With PET-OMAD-S (machine-learned potential), we obtain for HfNbCGe (space group P-3m1) (remark: without LO-TO splitting) a highest phonon wavenumber at q = 0 (without LO–TO splitting) of 611 cm^-1.
Calculations on C14H4Br6N4 (space group P-1) with rVV10 (remark: without LO-TO splitting) yield a highest phonon wavenumber at q = 0 (without LO–TO splitting) of 3101 cm^-1.
With PET-MAD-S 1.6 (machine-learned potential), we obtain for Ca$_{2}$MgAg$_{4}$Zn$_{3}$ (space group P$\bar{4}$m2) (remark: without LO-TO splitting) a highest phonon wavenumber at q = 0 (without LO–TO splitting) of 232 cm^-1.
Calculations on Sb$_{4}$TeSe$_{3}$Cl$_{4}$ (space group P3m1) with LDA (remark: without LO-TO splitting) yield a highest phonon wavenumber at q = 0 (without LO–TO splitting) of 222 cm^-1.
Calculations on Cd$_{2}$LaNi (space group Cmcm) with PET-OMat-S (machine-learned potential) (remark: without LO-TO splitting) yield a highest phonon wavenumber at q = 0 (without LO–TO splitting) of 158 cm^-1.
Experiment gives unstrained SrTiO3 (cubic perovskite, Pm-3m) a highest zone-centre phonon of 546.1 cm⁻¹ (single crystal, 300 K, FTIR reflectivity). Calculations on cubic strontium titanate (space group Pm$\bar{3}$m) (+1.2% biaxial strain parallel to (111)) with PBEsol (remark: without LO-TO splitting) yield a highest phonon wavenumber at q = 0 (without LO–TO splitting) of 522 cm^-1.
With MACE-MPA-0 (machine-learned potential), we obtain for Pd$_{9}$Ni$_{2}$Te (space group P4/mmm) (remark: without LO-TO splitting) a highest phonon wavenumber at q = 0 (without LO–TO splitting) of 207 cm^-1.
Calculations on AgAuCdO$_{2}$ (space group C2/c) with SevenNet-0 (machine-learned potential) (remark: without LO-TO splitting) yield a highest phonon wavenumber at q = 0 (without LO–TO splitting) of 498 cm^-1.
Calculations on Ga$_{4}$B$_{4}$As$_{6}$BiSb (space group Pm) with PET-OMAD-S (machine-learned potential) (remark: without LO-TO splitting) yield a highest phonon wavenumber at q = 0 (without LO–TO splitting) of 643 cm^-1.
With BLYP+D3, we obtain for K2MgGeS4 (space group I-42m) (remark: without LO-TO splitting) a highest phonon wavenumber at q = 0 (without LO–TO splitting) of 377 cm^-1.
Calculations on Nb$_{6}$Re$_{7}$ (space group R$\bar{3}$m) with PET-OMat-S (machine-learned potential) (remark: without LO-TO splitting) yield a highest phonon wavenumber at q = 0 (without LO–TO splitting) of 257 cm^-1.
With PBEsol, we obtain for Pb2OSe (space group P4/nmm) (remark: without LO-TO splitting) a highest phonon wavenumber at q = 0 (without LO–TO splitting) of 412 cm^-1.
With PET-OMat-S (machine-learned potential), we obtain for K$_{2}$LiAgBr$_{2}$Cl$_{2}$ (space group Pmm2) (remark: without LO-TO splitting) a highest phonon wavenumber at q = 0 (without LO–TO splitting) of 264 cm^-1.
Calculations on C8H6N2S6 (space group P21/c) with r2SCAN+D3(BJ) (remark: without LO-TO splitting) yield a highest phonon wavenumber at q = 0 (without LO–TO splitting) of 3169 cm^-1.
With MACE-MPA-0 (machine-learned potential), we obtain for Ca$_{3}$Al$_{3}$Sn$_{2}$TaO$_{14}$ (space group P321) (remark: without LO-TO splitting) a highest phonon wavenumber at q = 0 (without LO–TO splitting) of 768 cm^-1.
With SevenNet-l3i5 (machine-learned potential), we obtain for La$_{4}$ScSbSe$_{2}$ (space group P2/m) (remark: doubtful: it relaxed to a cell whose proportions differ from the given one's by over 8%; without LO-TO splitting) a highest phonon wavenumber at q = 0 (without LO–TO splitting) of 171 cm^-1.
As measured, ZrSiS (P4/nmm) has a highest zone-centre phonon of 347 cm⁻¹ (tetragonal PbFCl-type, single crystal, 300 K, Raman spectroscopy). Calculations on zirconium silicon sulfide (space group P4/nmm) with vdW-DF (remark: without LO-TO splitting) yield a highest phonon wavenumber at q = 0 (without LO–TO splitting) of 332 cm^-1.
Calculations on Ti$_{2}$PdNi$_{3}$Al$_{2}$ (space group P3m1) with PET-OMat-S (machine-learned potential) (remark: without LO-TO splitting) yield a highest phonon wavenumber at q = 0 (without LO–TO splitting) of 364 cm^-1.
Calculations on Zn$_{3}$Sn$_{2}$Se$_{5}$ (space group I4/mmm) with PET-OMat-S (machine-learned potential) (remark: without LO-TO splitting) yield a highest phonon wavenumber at q = 0 (without LO–TO splitting) of 175 cm^-1.
With PET-OMAD-S (machine-learned potential), we obtain for In$_{5}$As$_{2}$Sb$_{3}$ (space group R$\bar{3}$m) (remark: without LO-TO splitting) a highest phonon wavenumber at q = 0 (without LO–TO splitting) of 123 cm^-1.
Calculations on Y$_{2}$Hf$_{3}$ZrRh$_{6}$ (space group I4mm) with PET-OMat-S (machine-learned potential) (remark: without LO-TO splitting) yield a highest phonon wavenumber at q = 0 (without LO–TO splitting) of 191 cm^-1.
Calculations on Hf$_{4}$Ta$_{4}$MnFe$_{7}$ (space group P$\bar{4}$3m) with SevenNet-l3i5 (machine-learned potential) (remark: without LO-TO splitting) yield a highest phonon wavenumber at q = 0 (without LO–TO splitting) of 253 cm^-1.
With SevenNet-0 (machine-learned potential), we obtain for Au$_{8}$Sn$_{3}$ (space group C2/m) (remark: doubtful: it relaxed to a cell whose proportions differ from the given one's by over 8%; without LO-TO splitting) a highest phonon wavenumber at q = 0 (without LO–TO splitting) of 126 cm^-1.
When unstrained PbTe (rock salt, Fm-3m) is measured, the highest zone-centre phonon is 18 cm⁻¹ (5 K, optical spectroscopy). With PBEsol, we obtain for PbTe (space group P63mc) (on the lattice of HgTe) (remark: without LO-TO splitting) a highest phonon wavenumber at q = 0 (without LO–TO splitting) of 171 cm^-1.